Simulation summary

Formula; Space group; System; measured; Functional; Remark; Magnetization M [μB/atom]
monoclinic MgP2TiTe6; C2; -; -; DFT (LDA); not the ground state; 0.01
monoclinic Ba4FeNiO8; Pc; -; -; DFT-PBEsol; -; 0.43
rhombohedral MnCrC2O6; R-3; -; -; DFT-PBE; -; 0.10
Mo4FeCoB4; P4/m; -1% biaxial strain in the (110) plane; -; DFT (LDA); -; 0.19
monoclinic Fe5Co2Ni3; P2/m; -1% uniaxial strain along [010]; -; DFT-PBEsol; -; 1.72
tetragonal EuRh2As2; I4/mmm; on the lattice of EuFe2As2; -; DFT-PBE; -; 1.37
triclinic MnSb2F12; P-1; -; -; mBJ; -; 0.33
orthorhombic Hf2CoNi3Si4; C222; +1.5% biaxial strain in the (001) plane; -; rSCAN; -; 0.14
orthorhombic Li2CoCl4; Cmmm; +1.5% uniaxial strain along [010], other dimensions held; unstrained Li2CoCl4 (Cmmm): saturation moment per atom = 0.34 μB (powder, in a saturating field, 2.5 K, SQUID magnetisation at 70 kOe); DFT-PBEsol; -; 0.43
tetragonal Sr3ZrIrO7; I4mm; -; -; DFT (r2SCAN); -; 0.08
HfVSe2Te2; -; isolated sheet, +2% uniaxial strain along a shortest lattice vector, other dimensions held; -; DFT-PBE; -; 0.23
hexagonal TiReSe4; P-6m2; -; -; DFT (r2SCAN); -; 0.14
hexagonal CrNiSb; P-62m; +1% biaxial strain in the (0001) plane; -; DFT-PBEsol; -; 1.04
orthorhombic CoMnB2; Amm2; -; Co0.5Mn0.5B (alloy, Pnma): saturation moment per atom = 0.4245 μB (VSM); DFT-PBE; -; 0.44
MgNi2Ti2O8; Cmce; -; -; PBE+U; -; 0.15
CdMnCl4; -; isolated sheet, +2% uniaxial strain in its plane, at right angles to a shortest lattice vector, other dimensions held; -; PBE+U; -; 0.83
antiperovskite Co3GaN; -; -; -; LAK; -; 0.77
monoclinic Ti4NiCu3Al4; Pm; +1.5% biaxial strain in the (001) plane, other dimensions held; -; DFT-PBE; -; 0.36
tetragonal Ag3CrO3; P42/mnm; -; -; DFT (r2SCAN); -; 0.40
monoclinic Hf2TiCrN4; P2/m; -; -; HSEsol; -; 0.00
CuCrS2; R3m; +2% biaxial strain in the (0001) plane; -; PBEsol+U; -; 0.75
monoclinic VNbO4; P21; -; -; hybrid DFT (HSE06); -; 0.33
CrN; I4/mmm; -1% uniaxial strain along [001]; -; revPBE; -; 0.00
hexagonal CoMnP; P-62m; -0.75% uniaxial strain along [1-100]; unstrained CoMnP (Pnma): saturation moment per atom = 1 μB (approximate); DFT-PBEsol; -; 0.97